Computed values

When LaFe2SbAs in Cmcm, #63 is calculated with PBEsol+SOC, the electronic density of states near the Fermi level (within about 0.2 eV) is 0.945 states/eV per atom, the max. atomic spin moment m_s is 1.817 μB and the maximum on-site orbital magnetic moment (absolute value) is 0.071 μB.
We ran PBEsol+D3(BJ) on SrCO3 (strontium carbonate) in R3m, #160 and found that its single-crystal elastic constant C13 is 39.27 GPa, its single-crystal elastic constant C33 is 44.30 GPa, its single-crystal elastic constant C44 is 24.23 GPa, its ν_H is 0.263, its longitudinal wave speed c_L in a polycrystal is 5.060 km/s and its isotropic aggregate V_S is 2.870 km/s. Experimentally, SrCO3 (Pnma) has a longitudinal speed of sound of 5.3 km/s (isotropic average from Brillouin elastic constants) and a transverse speed of sound of 2.8 km/s (isotropic average from Brillouin elastic constants).
We ran GGA-PBEsol on HfTaN in P3m1, #156 and found that its single-crystal elastic constant C13 is 138.7 GPa, its single-crystal elastic constant C33 is 461.1 GPa, its single-crystal elastic constant C44 is 128.7 GPa, its ħω_p (directional average) is 3.384 eV, its basal-plane Drude plasma energy ħω_p is 3.099 eV and its intraband plasma frequency ω_p (E ∥ c) is 3.892 eV.
We ran GGA-PBEsol on Tl3VSe3S in R3m and found that its bulk modulus K is 27 GPa.
We ran GGA-PBEsol on PdIn2SnBi in P3m1, #156 (lattice fixed to that of CuIn2SnBi) (remark: without LO-TO splitting) and found that its ω_max(Γ) is 172 1/cm.
We ran LDA (VWN) on Ti3Mn2Fe in P4/mmm, #123 (biaxial ε_∥ = -1.5%, (001) plane) and found that its electronic density of states near the Fermi level (within about 0.2 eV) is 0.870 states/eV per atom and its max. atomic spin moment m_s is 0.000 μB.
We ran BLYP on SrSn2Te3 in P-3m1 and found that its effective mass of electrons is 0.18 m₀.
We ran DFT-LDA on wurtzite BeSe in P63mc (-1.5% biaxial strain in the (11-20) plane) and found that its theoretical bandgap energy is 4.0 eV. In the lab, unstrained BeSe (F-43m) shows a band gap of 4.0 eV.
When PbHgSTe in Pmm2, #25 is calculated with PBEsol+D3(BJ), the theoretical bandgap energy is 0.6 eV.
We ran DFT-LDA on ordered W0.75Mo0.25 in Cmmm, #65 and found that its electronic density of states near the Fermi level (within about 0.2 eV) is 0.527 states/eV per atom and its Fermi-surface average of v_F is 7.260 10⁵ m/s.
We ran PET-OMat-S (machine-learned potential) on MgDyAlPb2 in P3m1, #156 and found that its E_form is -0.1 eV/atom.
When MgScInZn in Pmmm, #47 is calculated with r²SCAN, the E_form is -0.3 eV/atom.
We ran HSE on InTeS in Cmcm, #63 (at p = 4.5 GPa) and found that its lowest q = 0 optical phonon frequency ν_opt (minus sign if imaginary) is 23.88 1/cm.
We ran LAK on Ir2Pt in Immm, #71 and found that its electronic density of states near the Fermi level (within about 0.2 eV) is 1.196 states/eV per atom and its Fermi-surface average of v_F is 4.628 10⁵ m/s.
When MgCd2S3 in P-3m1, #164 is calculated with DFT-LDA, the volume per atom is 19 Å³ per atom.
When BaSnF6 (barium hexafluorostannate) in R-3m, #166 is calculated with HSE06+BSE, the E_b (lowest direct exciton) is 2.122 eV, the lowest bright exciton energy is 6.102 eV and the n(589 nm) with excitonic effects is 1.587.
We ran HSE on BaBiO2I in I4mm, #107 (applied [100]–[001] shear of +2.25%) and found that its theoretical minimum vertical band gap is 3.120 eV.
When LiLa2CuO2Se2 in P-4m2 is calculated with r²SCAN, the lowest q = 0 optical phonon frequency ν_opt (minus sign if imaginary) is 65.37 1/cm, the average electronic part of the relative permittivity is 6.178, the mean long-wavelength refractive index is 2.486 and the birefringence (n_e − n_o) is -0.122.
We ran GAM on HfZrAuAg in P4mm and found that its volume per atom is 20 Å³ per atom.
We ran GGA-PBEsol on Ti3P4 (titanium(IV) phosphide) in Pnma, #62 and found that its volume per atom is 16 Å³ per atom.
We ran DD-r²SCANH on KAsTe2 in R3m, #160 and found that its theoretical minimum vertical band gap is 1.587 eV.
When Ba4MgTe5 in R-3m, #166 is calculated with r²SCAN, the effective mass of electrons is 0.40 m₀.
We ran r²SCAN+SOC on Na2Ag2Al in Immm, #71 and found that its E_form is 0.0 eV/atom.
When Ba2Cu2HfS5 in C2/m, #12 is calculated with MACE-MPA-0 (machine-learned potential), the E_form is -1.4 eV/atom.